Simulation summary

Crystal, Space group, System, Method, Remark, Theoretical lowest direct band-gap energy E_dir [eV], measured
ordered Ge0.5Si0.5O2, "P6_3, #173", -, DFT-HSE06, -, 6.377, -
GeSi2N4, "P2_1/m, #11", under biaxial strain of -0.5% in the (100) plane, PBE0@PBE, -, 5.973, -
ScGa2AlN4, "P-42m, #111", at 4 GPa, GW (G0W0@PBE), -, 4.184, -
B1 LaP, -, under biaxial strain of +2.4% in the (001) plane, PBE0, "doubtful: the step to a band edge, which was taken from another method's bands, may not hold here", 1.212, -
TiSn2S6, -, 2D slab, HSE03, -, 1.648, -
SrHfO3, R3m, -, DFT-PBEsol, -, 4.008, "SrHfO3 (Pnma): band gap = 6.1 eV (film, spectroscopic ellipsometry)"
ordered Hf0.5Zr0.5O2, "Cmmm, #65", under biaxial strain of +1% in the (001) plane, DFT-PBEsol, -, 3.445, -
BaSrZrPbO6, "F-43m, #216", -, PBE0@PBE, -, 4.942, -